First-principles data

Zr4N3 (#2), N-site C (site 1 of 2), 1 in 12 by vdW-DF3-opt1 => density of states within about 0.4 eV of the Fermi energy 0.376 states/eV per atom
La4Cu2O(100) slab (#139), 4.9 Å film by BLYP => density of states within about 0.2 eV of the Fermi energy 1.230 states/eV per atom
Sc4InGaN2 (#187), N-site S, 1 in 8 by HSE06 hybrid DFT => substitution energy E_sub 0.68 eV
Zr4I4BrCl3 (#1) by DFT-LDA (remark: doubtful: it includes the strain energy of another functional's geometry) => ΔH_mix relative to ZrICl (Cm) and ZrIBr (Cm) 0.440 meV per atom
In2Au6SnSb (Pmm2) by r2SCAN meta-GGA => crystallographic density D_x 12.79 g/cc, mean NN distance 2.803 angstrom, a-axis lattice constant 3.999 angstrom, b-axis lattice constant 5.643 angstrom, lattice constant c 9.502 angstrom, average nearest-neighbor distance around Sn (CN = 8) 2.974 angstrom
ZrTaMo2S8 (#187), neutral Mo on the S site (site 2 of 4), 36-atom cell, from the pure elements by rev-vdW-DF2 => defect formation energy 3.71 eV
Cu2SiSe4 (I-42m) by GGA-PBEsol => density of states within about 0.4 eV of the Fermi energy 0.635 states/eV per atom
Sr3NBi (P63/mmc) by r2SCAN meta-GGA => a-axis lattice constant 7.330 angstrom, lattice constant c 6.375 angstrom
Mg8SiSn3 (#221) by GGA-PBEsol (remark: without LO-TO splitting) => highest-frequency Γ mode without LO–TO splitting 293 1/cm
Mn2VB4 (#1) by GGA-PBEsol => ΔE_f -0.59 eV atom⁻¹
ilmenite-type LiNbO3 (#148) by r2SCAN meta-GGA => a-axis lattice constant 5.209 angstrom, lattice constant c 14.22 angstrom; vs experiment: a = 5.212, c = 14.356 Å (powder, Powder X-ray Rietveld refinement)
YCoF5 (C2/c) by DFT-LDA => highest spin moment of any atom 2.613 μ_B
Sr3PdSn3Bi2(10-10) slab (#189), 7.1 Å film by r2SCAN+SOC (remark: doubtful: it includes the strain energy of another functional's geometry) => E_surf 0.37 J/m²
SrZrO3 (C2/c), (110) surface, 11.1 Å film by MS-B86bl => E_vac − E_CBM 1.90 eV
Hf4CoAg (P4/mmm), (101) surface, 9.1 Å film by GGA-PBEsol (remark: doubtful) => highest spin moment of any atom 0.114 μ_B
Ga5PAs3Sb (#44) by r2SCAN+D3(BJ) => directional harmonic mean hole mass ⟨1/m_h*⟩⁻¹ 0.122 m_e